Formula; Space group; Case; Theory; Remark; Result; expt.
Co6MoTa; P-6m2; -; DFT (r2SCAN); -; "phonon contribution to the basal-plane electrical resistivity at room temperature 20.09 μΩ-cm; e-ph resistivity at room temperature (I ∥ c) 12.82 μΩ-cm; λep 0.247; electron mean free path at room temperature 7.952 nm"; -
Mo5Nb3; P4mm; -; DFT (r2SCAN); -; "phonon contribution to the basal-plane electrical resistivity at room temperature 5.332 μΩ-cm; e-ph resistivity at room temperature (I ∥ c) 8.469 μΩ-cm; λep 0.259; electron mean free path at room temperature 15.97 nm"; -
Ti6AgSb2; P-62m; -; DFT (r2SCAN); -; "phonon contribution to the basal-plane electrical resistivity at room temperature 265.4 μΩ-cm; e-ph resistivity at room temperature (I ∥ c) 32.78 μΩ-cm; λep 0.490; electron mean free path at room temperature 2.479 nm"; -
Pt2ScSrZn; I-4m2; -; DFT (r2SCAN); -; "phonon contribution to the basal-plane electrical resistivity at room temperature 22.18 μΩ-cm; e-ph resistivity at room temperature (I ∥ c) 14.88 μΩ-cm; λep 0.228; electron mean free path at room temperature 10.57 nm"; -
trigonal BaSi2; P-3m1; -; DFT (r2SCAN); -; "phonon contribution to the basal-plane electrical resistivity at room temperature 27.68 μΩ-cm; e-ph resistivity at room temperature (I ∥ c) 48.34 μΩ-cm; λep 0.348; electron mean free path at room temperature 9.119 nm"; -
AlTiZr2; I4/mmm; -; DFT (r2SCAN); -; "phonon contribution to the basal-plane electrical resistivity at room temperature 36.58 μΩ-cm; e-ph resistivity at room temperature (I ∥ c) 92.86 μΩ-cm; λep 0.581; electron mean free path at room temperature 3.141 nm"; -
AlB2-type YB2; P6/mmm; -; DFT (r2SCAN); -; "phonon contribution to the basal-plane electrical resistivity at room temperature 14.05 μΩ-cm; e-ph resistivity at room temperature (I ∥ c) 15.49 μΩ-cm; λep 0.411; electron mean free path at room temperature 9.714 nm"; resistivity = 39 μΩ cm (AlB2 type, single crystal, in the basal plane), resistivity = 39 μΩ cm (300 K)
AgAlTa; I4mm; keeping the TaPtAl lattice; DFT-PBEsol; -; "phonon contribution to the basal-plane electrical resistivity at room temperature 19.94 μΩ-cm; e-ph resistivity at room temperature (I ∥ c) 63.60 μΩ-cm; λep 0.475; electron mean free path at room temperature 7.159 nm"; -
Cu3Ge; I4/mmm; -; DFT-PBEsol; -; "phonon contribution to the basal-plane electrical resistivity at room temperature 6.517 μΩ-cm; e-ph resistivity at room temperature (I ∥ c) 9.672 μΩ-cm; λep 0.290; electron mean free path at room temperature 13.40 nm"; -
CaCoRuSi2; I-4m2; -; DFT (r2SCAN); -; "phonon contribution to the basal-plane electrical resistivity at room temperature 28.60 μΩ-cm; e-ph resistivity at room temperature (I ∥ c) 18.49 μΩ-cm; λep 0.346; electron mean free path at room temperature 6.207 nm"; -
SiV3; P4/mmm; -; DFT-PBEsol; -; "phonon contribution to the basal-plane electrical resistivity at room temperature 44.34 μΩ-cm; e-ph resistivity at room temperature (I ∥ c) 33.93 μΩ-cm; λep 0.533; electron mean free path at room temperature 2.800 nm"; "SiV3 (A15, Pm-3n): resistivity = 75 μΩ cm (single crystal, 300 K), electron–phonon coupling constant = 1.1; SiV3 (Pm-3n): resistivity = 70 μΩ cm (295 K, approximate value)"
ordered Ba0.5Sr0.5Ga2; P6/mmm; -; DFT-PBEsol; -; "phonon contribution to the basal-plane electrical resistivity at room temperature 49.88 μΩ-cm; e-ph resistivity at room temperature (I ∥ c) 217.3 μΩ-cm; λep 0.512; electron mean free path at room temperature 3.537 nm"; -
Au2Sn2Sr; I4/mmm; -; DFT (r2SCAN); -; "phonon contribution to the basal-plane electrical resistivity at room temperature 16.32 μΩ-cm; e-ph resistivity at room temperature (I ∥ c) 33.47 μΩ-cm; λep 0.656; electron mean free path at room temperature 6.816 nm"; -
Au2InNi; P4/mmm; -; DFT (r2SCAN); -; "phonon contribution to the basal-plane electrical resistivity at room temperature 16.50 μΩ-cm; e-ph resistivity at room temperature (I ∥ c) 24.25 μΩ-cm; λep 0.445; electron mean free path at room temperature 5.552 nm"; -
Cu2IrPt; P4mm; keeping the IrNiCu2 lattice; DFT (r2SCAN); -; "phonon contribution to the basal-plane electrical resistivity at room temperature 8.840 μΩ-cm; e-ph resistivity at room temperature (I ∥ c) 13.15 μΩ-cm; λep 0.327; electron mean free path at room temperature 8.814 nm"; -
Ti3WZn2; P4/mmm; -; DFT (r2SCAN); -; "phonon contribution to the basal-plane electrical resistivity at room temperature 29.16 μΩ-cm; e-ph resistivity at room temperature (I ∥ c) 86.80 μΩ-cm; λep 0.378; electron mean free path at room temperature 4.024 nm"; -
CdHf4Rh; P4/mmm; keeping the Hf4RhIn lattice; DFT-PBEsol; -; "phonon contribution to the basal-plane electrical resistivity at room temperature 28.21 μΩ-cm; e-ph resistivity at room temperature (I ∥ c) 79.40 μΩ-cm; λep 0.422; electron mean free path at room temperature 5.358 nm"; -
LaSiZn; I-4m2; keeping the LaAuSi lattice; DFT-PBEsol; -; "phonon contribution to the basal-plane electrical resistivity at room temperature 122.0 μΩ-cm; e-ph resistivity at room temperature (I ∥ c) 98.59 μΩ-cm; λep 0.890; electron mean free path at room temperature 3.344 nm"; -
CuMoTi; P4/nmm; -; DFT (r2SCAN); -; "phonon contribution to the basal-plane electrical resistivity at room temperature 11.03 μΩ-cm; e-ph resistivity at room temperature (I ∥ c) 20.02 μΩ-cm; λep 0.261; electron mean free path at room temperature 9.902 nm"; -
Lu2AuCuGe2; P3m1; -; DFT (r2SCAN); doubtful; "phonon contribution to the basal-plane electrical resistivity at room temperature 38.89 μΩ-cm; e-ph resistivity at room temperature (I ∥ c) 120.8 μΩ-cm; λep 0.108; electron mean free path at room temperature 24.04 nm"; -
AlNbPd; P6_3/mmc; keeping the NbPdGa lattice; DFT-PBEsol; -; "phonon contribution to the basal-plane electrical resistivity at room temperature 65.56 μΩ-cm; e-ph resistivity at room temperature (I ∥ c) 21.73 μΩ-cm; λep 0.761; electron mean free path at room temperature 2.691 nm"; -
AuCoIn3; P3m1; pressurized to 3 GPa; DFT (r2SCAN); -; "phonon contribution to the basal-plane electrical resistivity at room temperature 8.301 μΩ-cm; e-ph resistivity at room temperature (I ∥ c) 17.06 μΩ-cm; λep 0.149; electron mean free path at room temperature 19.99 nm"; -
V3W5; P4/mmm; keeping the Ta3W5 lattice; DFT-PBEsol; -; "phonon contribution to the basal-plane electrical resistivity at room temperature 7.109 μΩ-cm; e-ph resistivity at room temperature (I ∥ c) 9.709 μΩ-cm; λep 0.255; electron mean free path at room temperature 12.72 nm"; -
N3TaVZr; P-6; -; DFT (r2SCAN); -; "phonon contribution to the basal-plane electrical resistivity at room temperature 62.02 μΩ-cm; e-ph resistivity at room temperature (I ∥ c) 46.80 μΩ-cm; λep 0.538; electron mean free path at room temperature 4.243 nm"; -
In3Ru2Sc3; P-62m; -; DFT (r2SCAN); -; "phonon contribution to the basal-plane electrical resistivity at room temperature 42.64 μΩ-cm; e-ph resistivity at room temperature (I ∥ c) 50.61 μΩ-cm; λep 0.656; electron mean free path at room temperature 3.980 nm"; -
GaOSc3; P6_3/mmc; -; DFT (r2SCAN); -; "phonon contribution to the basal-plane electrical resistivity at room temperature 241.1 μΩ-cm; e-ph resistivity at room temperature (I ∥ c) 60.43 μΩ-cm; λep 0.472; electron mean free path at room temperature 1.763 nm"; -
C2GeTi3; P6_3/mmc; -; DFT (r2SCAN); -; "phonon contribution to the basal-plane electrical resistivity at room temperature 15.28 μΩ-cm; e-ph resistivity at room temperature (I ∥ c) 21.47 μΩ-cm; λep 0.277; electron mean free path at room temperature 9.872 nm"; resistivity = 28.6 μΩ cm (ceramic), resistivity = 28 μΩ cm (312 MAX phase, 300 K)
Ga2PdRhTi2; P-6m2; -; DFT (r2SCAN); -; "phonon contribution to the basal-plane electrical resistivity at room temperature 36.89 μΩ-cm; e-ph resistivity at room temperature (I ∥ c) 21.57 μΩ-cm; λep 0.457; electron mean free path at room temperature 4.812 nm"; -
BaGe3Ir; I4mm; -; DFT-PBEsol; -; "phonon contribution to the basal-plane electrical resistivity at room temperature 28.04 μΩ-cm; e-ph resistivity at room temperature (I ∥ c) 19.94 μΩ-cm; λep 0.331; electron mean free path at room temperature 9.442 nm"; -
CNVZr; P4/nmm; keeping the VTiCN lattice; DFT-PBEsol; doubtful; phonon contribution to the basal-plane electrical resistivity at room temperature 39.58 μΩ-cm; -
Cu3InPd2; P-62m; -; DFT (r2SCAN); -; "phonon contribution to the basal-plane electrical resistivity at room temperature 5.774 μΩ-cm; e-ph resistivity at room temperature (I ∥ c) 5.976 μΩ-cm; λep 0.276; electron mean free path at room temperature 15.54 nm"; -
CaPd2Sb; R-3m; -; DFT (r2SCAN); -; "phonon contribution to the basal-plane electrical resistivity at room temperature 19.23 μΩ-cm; e-ph resistivity at room temperature (I ∥ c) 109.8 μΩ-cm; λep 0.585; electron mean free path at room temperature 5.509 nm"; -